First-principles data

| Crystal | Symmetry | Case | observed | Theory | Remark | Result |
|---|---|---|---|---|---|---|
| KYS2 | R-3m | - | - | HSE06@PBE | - | calculated Eg^dir 4.177 eV |
| L10 NiPt | P4/mmm, tetragonal | neutral Vac_Pt, supercell of 32 atoms, under platinum-rich conditions | - | PBEsol | - | formation energy E_f 1.9 eV |
| boron nitride | P-6m2, hexagonal | nanosheet, 1 layer thick | - | revPBE | - | IP 5.7 eV |
| (100)-oriented ZrCuSiAs surface | P4/nmm, tetragonal | 3.6 Å slab | - | LDA | - | electron work function 5.0 eV |
| GeSi2N4 | P21/m | (010) surface, 5.9 Å film | - | HSE06@PBE | - | calculated band gap Eg 3.0 eV |
| hafnium disilicide | - | (110)-oriented film, t ≈ 11 Å, outermost Hf atoms replaced with Zr | - | PBEsol | - | electron work function 2.9 eV |
| BiSbSe₃ | R3m, rhombohedral | nanosheet, N = 3 layers | - | PBE+D3(BJ) | doubtful | EA 5.1 eV |
| iron platinum | - | (110)-oriented film, t ≈ 8 Å, outermost Fe atoms replaced with Mn | - | vdW-DF-cx | - | electron work function 4.6 eV |
| AuScSSe | P3m1, trigonal | nanosheet, 1 layer thick | - | LDA | doubtful | IP 5.4 eV |
| IrRu3 | Imm2 | - | - | PET-OMAD-S (machine-learned potential) | - | alloy formation energy referenced to the P63/mmc phases of ruthenium and iridium -48.50 meV atom⁻¹ |
| SbAsO₄ | - | F_O (site 3 of 3) in a sheet, substituted fraction x = 1/16 | - | r²SCAN | - | lattice parameter along the a axis 5.004 angstrom; b lattice parameter 6.949 angstrom; thickness t measured between outermost atomic centres 3.434 angstrom; ⟨dNN⟩ at the dopant site 1.912 angstrom; relative change in area per atom 2.596 % |
| TiNiSi₂ | Pmn2₁, orthorhombic | Hf_Ti, dopant: Hf, 25% | - | PBE | - | lattice parameter along the a axis 3.820 angstrom; b lattice parameter 5.585 angstrom; c-axis lattice parameter 5.036 angstrom; avg. dopant–NN distance (11 neighbors) 2.796 angstrom; ΔV/V (per-atom volumes) 2.456 % |
| (11-20)-oriented ordered Sn₀.₅Ge₀.₂₅Si₀.₂₅ surface | P3m1, trigonal | 6.3 Å film with H-terminated surfaces | - | r²SCAN | - | IP 5.1 eV |
| Fe₂CoNi | P4/mmm, tetragonal | - | - | AM05 | doubtful: the cell's symmetry or starting geometry may have kept it from a lower structure | net spin moment 1.9 μ_B/atom |
| (0001)-oriented ilmenite-type magnesium metastannate surface | - | 4.7 Å slab | - | PBE+D3(BJ) | doubtful: it includes the strain energy of another functional's geometry | γ_surf 1.2 J/m² |
| SbVSe4 | Imma | (110) surface, 10.3 Å film | - | PBE | doubtful: it includes the strain energy of another functional's geometry | γ_surf 0.1 J/m² |
| L12 Pd3Fe | Pm-3m | (111) surface, 8.8 Å film | - | PBEsol | - | net spin moment 1.1 μ_B/atom |
| Mg₃Cd₅Se₂Te₆ | Cm, monoclinic | As_Te (site 6 of 6), substituted fraction x = 1/18 | - | r²SCAN | doubtful: it includes the strain energy of another functional's geometry | energy of substitution 1.7 eV |
| Si₂CGe | P3m1, trigonal | N_C, dopant: N, 11.1% | - | PBE | - | electronic density of states near the Fermi level (within about 0.4 eV) 0.214 states/eV per atom |
| sodium triselenide | Cmc2₁, orthorhombic | - | - | PBEsol | - | calculated band gap Eg 0.5 eV |
| delta′-niobium nitride | P6₃/mmc, hexagonal | Ta_Nb, substituted fraction x = 1/18 | - | PET-OMat-S (machine-learned potential) | - | energy of substitution -0.1 eV |
| zirconium nitride | P6₃/mmc, hexagonal | - | ZrN (Fm-3m): volume 11.99 Å³/atom (diffraction) | MACE-MPA-0 (machine-learned potential) | - | volume per atom 12 Å3/atom |
| ordered GaSb₀.₂₅As₀.₇₅ | P-43m, cubic | - | - | PBE | - | highest Γ-point phonon frequency of the simulation cell 238.0 cm⁻¹; ΔE_mix vs. F-43m GaSb and F-43m GaAs 24.55 meV atom⁻¹ |
| BAl₃N₄ | P-43m, cubic | Co_B, substituted fraction x = 1/4 | - | BLYP | - | largest atomic spin magnetic moment 2.646 μB |